- RuCoAl₄ intermetallic (space group R3̄m), (112̄0) facet, 6.1 Å film: DFT-PBEsol surface energy γ 1.6 J/m^2
- InSe (space group Pnnm), (010) surface, 11.1 Å film: PET-OMat-S (machine-learned potential) surface energy γ 0.5 J/m^2
- In₂GaSb₃ (indium gallium antimonide) (space group Imm2), (010) facet, 20.3 Å film: DFT-PBEsol ionisation energy 4.4 eV
- NbN (niobium nitride) (space group Fm3̄m): PET-OMat-S (machine-learned potential) volume per atom 11 Å3/atom; vs experiment: volume = 10.47 Å³/atom (diffraction)
- Ti₃S₅Se, neutral S-site vacancy (site 2 of 5) in a sheet, 27-atom cell: RPBE (remark: doubtful) WF 5.3 eV
- α-CdSO₄ (space group Pmn2₁), (100) facet, 16.4 Å film: r2SCAN+D4 (remark: doubtful: it includes the strain energy of another functional's geometry) surface energy γ 0.6 J/m^2
- SnC (tin carbide) (space group P6₃mc), neutral interstitial Sn, 36-atom cell, Sn-rich: DFT-PBE formation enthalpy 7.6 eV
- HfMoN2 (space group P3): vdW-DF density of states within about 0.4 eV of the Fermi energy 0.206 states/eV per atom
- Ti₃Nb₃Al₂C₄ (titanium niobium aluminum carbide) (space group P3m1): DFT-PBE density of states within about 0.4 eV of the Fermi energy 0.337 states/eV per atom
- CuCrS₂ (copper chromium sulfide) (space group R3m), (112̄0) facet, 5.2 Å film: vdW-DF2 magnetic moment 0.8 Bohr magnetons per atom
- Zn₃STe₂ (space group I4̄m2): DFT-PBE single-crystal elastic constant C13 39.73 GPa, single-crystal elastic constant C33 70.38 GPa, single-crystal elastic constant C44 32.71 GPa, Poisson's ratio (Voigt–Reuss–Hill average) 0.289, polycrystalline P-wave velocity 4.047 km s⁻¹, vt (polycrystal) 2.206 km s⁻¹
- HfIrSi₂ (hafnium iridium silicide) (space group Pmn2₁), (100) facet, 4.0 Å film: DFT-PBE surface energy γ 1.5 J/m^2